DFT results

Ca2MnO3 in Immm, +3.6% uniaxial strain along [010]
functional: r2SCAN
largest spin moment on one atom: 4.498 μB
energy relative to the unstrained cell: 8.503 meV/atom
uniaxial stress, positive in tension: 5.770 GPa

CoPtBr6 in #12, magnetic moments reversed on every other (001) plane
functional: LDA
largest spin moment on one atom: 2.285 μB

Ba3MnSb2O6 in #164
functional: HSE06
largest spin moment on one atom: 4.496 μB

C16H24F4CuN2 in C2
functional: N12
largest spin moment on one atom: 0.634 μB

Ni8N in Fm-3m, +0.5% uniaxial strain along [001]
functional: HSE06
largest spin moment on one atom: 0.734 μB

U2RuGa8 in #123
functional: mBEEF
remark: not the ground state; doubtful
largest spin moment on one atom: 2.028 μB

Li2BaCrO4 in I-42m, spins parallel
functional: LDA
largest spin moment on one atom: 1.531 μB

Mg4Fe6MoO16 in #42
functional: r2SCAN
largest spin moment on one atom: 3.980 μB

C16H28CuN2O2 in #15, (100)-plane biaxial strain: -1.5%
functional: rVV10
largest spin moment on one atom: 0.540 μB
energy relative to the unstrained cell: -0.041 meV/atom
mean in-plane stress, positive in tension: -0.185 GPa

CrSiO3 in #51, parallel (FM) spin order
functional: r²SCAN+rVV10
largest spin moment on one atom: 3.691 μB

MgMnF6 in #225, ↑↓↑↓ spin order
functional: HSE12
largest spin moment on one atom: 2.521 μB

Mn3SO8 in #3
functional: HSE06
remark: not the ground state
largest spin moment on one atom: 3.772 μB

UNCl in P4/nmm
functional: PBEsol+U
largest spin moment on one atom: 2.000 μB

Ba2Fe2O5 in P4/mmm, spins 90° spiral
functional: PBEsol+U
largest spin moment on one atom: 3.691 μB
lab value: BaFeO2.5 (monoclinic vacancy-ordered perovskite, P21/c): ordered moment = 4.2 μB (for Fe, 300 K, neutron powder diffraction)

Ce2Ag2O2TeS in Imma
functional: PBEsol
largest spin moment on one atom: 0.853 μB

Ca2NiO4 in #227, using the Sr2NiO4 cell parameters
functional: PBEsol
largest spin moment on one atom: 1.967 μB

TlAgMnSnI6 in #146
functional: optPBE-vdW
largest spin moment on one atom: 4.321 μB
median energy of the optical transitions: 4.011 eV

CsCr5S8 in #12, at a pressure of 0.5 GPa
functional: OFR2
largest spin moment on one atom: 2.987 μB

cubic perovskite TlMnF3
functional: mBJ
largest spin moment on one atom: 4.602 μB
lab value: ordered moment = 4.9 μB (for Mn, neutron powder diffraction)

TiCuAgF8 in #156, at a pressure of 16 GPa
functional: HSEsol
remark: doubtful
largest spin moment on one atom: 0.863 μB

NiOF3 in #12, -0.8% [010] uniaxial strain
functional: rVV10
largest spin moment on one atom: 1.894 μB
energy relative to the unstrained cell: 0.254 meV/atom
uniaxial stress, positive in tension: -0.796 GPa

La4Ni3PtO10 in #2, (001) in-plane biaxial strain of -3%, no out-of-plane cell relaxation
functional: HSEsol
largest spin moment on one atom: 1.694 μB

Cd3Dy in #139, -2.4% [110] uniaxial strain
functional: PBEsol
remark: doubtful: the cells may differ in a second way, such as a distortion that only some of them made, so their differences needn't come from the stated change
largest spin moment on one atom: 4.536 μB

SrCuCrS3 in #63, parallel (FM) spin order
functional: SCAN0
largest spin moment on one atom: 3.073 μB